Calculated properties

1. Po2SSeZn4 in I-4, No. 82, under uniaxial strain of +1% in the [110] direction: DFT (r2SCAN) V/N 26.0 Å³ per atom
2. AsNO in I212121: DFT (r2SCAN) V/N 14.9 Å³ per atom
3. AsBa in P-6m2, No. 187: PET-OMAD-S (machine-learned potential) V/N 34.8 Å³ per atom
4. C6Si5Sn in P3m1, No. 156: DFT (r2SCAN) V/N 11.2 Å³ per atom
5. Cs2O in P42/mnm, No. 136: DFT (LDA) V/N 31.5 Å³ per atom; vs observed: Cs2O (R-3m): volume 33.10 Å³/atom (diffraction)
6. K4O6SSe in P3m1, No. 156, under biaxial strain of -2% in the (0001) plane: PET-MAD-S 1.6 (machine-learned potential) V/N 18.0 Å³ per atom
7. Nb2Cu in P4/nmm: DFT (r2SCAN) V/N 16.1 Å³ per atom
8. KScS2 in R-3m: DFT (r2SCAN) V/N 23.0 Å³ per atom; vs observed: volume 22.76 Å³/atom (292 K, diffraction)